Calculated properties

compound; symmetry; system; theory; remark; average volume per atom [Å^3/atom]; experiment
orthorhombic PbCsI3; Cmcm; -; r2SCAN; -; 47; PbCsI3 (Pnma): volume 44.51 Å³/atom (295 K, diffraction)
monoclinic Cu2ScHfSi2; P21/m; -; PET-OMAD-S (machine-learned potential); -; 15; -
monoclinic C13H11Br2N2Sb; Cm; (001) in-plane biaxial strain of -1%; r2SCAN; -; 13; unstrained C13H11Br2N2Sb (Cm): volume 12.23 Å³/atom (120 K, diffraction)
monoclinic SnRhS; P21/c; -; SCAN; -; 18; -
RuFeO3; R3c; -; PBEsol; -; 10; -
cubic MnMoVGe; F-43m; -; SCAN; "not the ground state; doubtful"; 14; -
6R-TaSe2; R3m; uniaxial [11-20] strain of +0.5%; r²SCAN+D3(BJ); -; 22; unstrained TaSe2 (P63/mmc): volume 21.67 Å³/atom (diffraction)
trigonal BiIn5Ag2Ni2; P3m1; (0001) in-plane biaxial strain of +3%; r2SCAN; -; 22; -